Al2ZnTe4 [I-4, tetragonal] by GGA-PBEsol => calculated band gap Eg 1.5 eV
Sr2SSe [R-3m, rhombohedral] by DFT-LDA => mean atomic volume 27 Å³/atom
A15 V3Ge [Pm-3n], +2.4% shear strain between [001] and [110] by r²SCAN => electronic DOS in a window of about ±0.2 eV centered on the Fermi energy 1.391 states/eV per atom, E_strained − E_unstrained 0.986 meV per atom, shearing stress (τ) 1.179 GPa
YAP (AlYO3), at 9 GPa by r²SCAN => cell length a 5.239 Å, b 7.288 Å, unit-cell parameter c 5.123 Å, crystallographic density Dx 5.566 g/cm³, avg. NN distance rNN 1.946 Å, distance from yttrium to the closest atom in its first coordination shell 2.230 Å; vs lab value: AlYO3 (Pnma): a = 5.32 Å (powder XRD, on the paper's own axes); AlYO3 (Pnma) at ambient pressure: density 5.37 g/cm³ (298 K, Ce-activated)
chalcopyrite AgInS2 [I-42d], +1% uniaxial strain along [100] by HSE => calculated direct band gap 1.514 eV, E_strained − E_unstrained 0.223 meV per atom, σ (uniaxial, tension positive) 0.289 GPa; vs lab value: unstrained AgInS2 (chalcopyrite, I-42d): band gap 1.87 eV (direct)
L10 PdZn [P4/mmm] by vdW-DF3-opt1 => electronic DOS in a window of about ±0.4 eV centered on the Fermi energy 0.321 states/eV per atom
AlZnAgTe3 [Cm, monoclinic] by PBEsol+U => average electron effective mass 0.10 mₑ
BiInAg2Cl6 [R3, rhombohedral], on the lattice of Na2InBiCl6 by HSE => calculated band gap Eg 3.7 eV
Al3RuNb2 [R-3m, rhombohedral] by LAK => mean atomic volume 16 Å³/atom
Ga2InAg3O6 [C2/m, monoclinic] by PET-OMAD-S (machine-learned potential) => shear modulus (VRH average) 43.60 GPa, Young's modulus E in the Hill approximation 118.3 GPa, highest Γ-point phonon frequency of the simulation cell 628.3 1/cm, mixing energy relative to AgInO2 and AgGaO2 in the R-3m structure 12.37 meV per atom, Poisson's ratio from the Hill-averaged bulk and shear moduli 0.356, longitudinal acoustic velocity (polycrystalline average) 5.173 km/s
SrCu2O3 [Pmmn], -0.5% uniaxial strain along [001] by PBEsol+DMFT => largest persistent d-electron local moment in the paramagnet 0.790 Bohr magnetons, largest unscreened (instantaneous) d-shell local moment 0.919 Bohr magnetons
SrMg2N2 [P-3m1], +1.5% uniaxial strain along [1-100] by AM05 => E_strained − E_unstrained 1.563 meV per atom, σ (uniaxial, tension positive) 2.425 GPa
B2NP [Pmc21, orthorhombic] by PBEsol on HSE06 bands + SOC => direction-averaged μe at 300 K 708.4 cm2/V·s, average electron mobility in the strained plane at 300 K 701.6 cm2/V·s, p-type carrier mobility at 300 K, perpendicular to the plane of applied strain 1893 cm2/V·s
CuIn2AsTe2 [I-4m2] by BEEF-vdW => c44 26.23 GPa, Poisson's ratio from the Hill-averaged bulk and shear moduli 0.294, longitudinal acoustic velocity (polycrystalline average) 3.493 km/s, transverse wave speed cT in a polycrystalline solid 1.886 km/s, Debye temperature ΘD from the average sound velocity 198.3 K
hexagonal perovskite Ta4Ba5O15, +1% biaxial strain in the (0001) plane by SOGGA11 => calculated band gap Eg 3.4 eV; vs lab value: unstrained Ta4Ba5O15 (P-3m1): band gap 4.5 eV (powder, diffuse reflectance)
Nb2NaRbO6 [Pm, monoclinic] by r²SCAN => crystallographic density Dx 4.947 g/cm³, avg. NN distance rNN 2.059 Å, average Rb-site bond length (12 nearest neighbors) 2.894 Å
In2GeSTe2 [P3m1] by r²SCAN => formation energy per atom -0.3 eV per atom
ZnCuScMg [F-43m, cubic] by HISS => lowest zone-center optical phonon frequency (negative if imaginary) 102.2 1/cm
ZrBaO3 [I4/mcm, tetragonal], +4.5% shear strain between [110] and [001] by DFT-LDA => E_strained − E_unstrained 7.435 meV per atom, shearing stress (τ) 3.892 GPa
SnGe4Pb [P3m1, trigonal] by GGA-PBEsol => mean atomic volume 28 Å³/atom
Ti2S [P63/mmc, hexagonal] by HISS => electronic DOS in a window of about ±0.2 eV centered on the Fermi energy 0.384 states/eV per atom
HgCd4Se5 [R3m, rhombohedral], at 2 GPa by HSE (remark: without LO-TO splitting) => highest optical phonon frequency at Γ 206 1/cm
RaP2O6 [P-31m] by r²SCAN => cell length a 4.577 Å, unit-cell parameter c 6.054 Å, crystallographic density Dx 5.806 g/cm³, avg. NN distance rNN 1.825 Å
GaOsCl6 [R-3m, rhombohedral] by GGA-PBEsol (remark: not the ground state) => formation energy per atom -0.7 eV per atom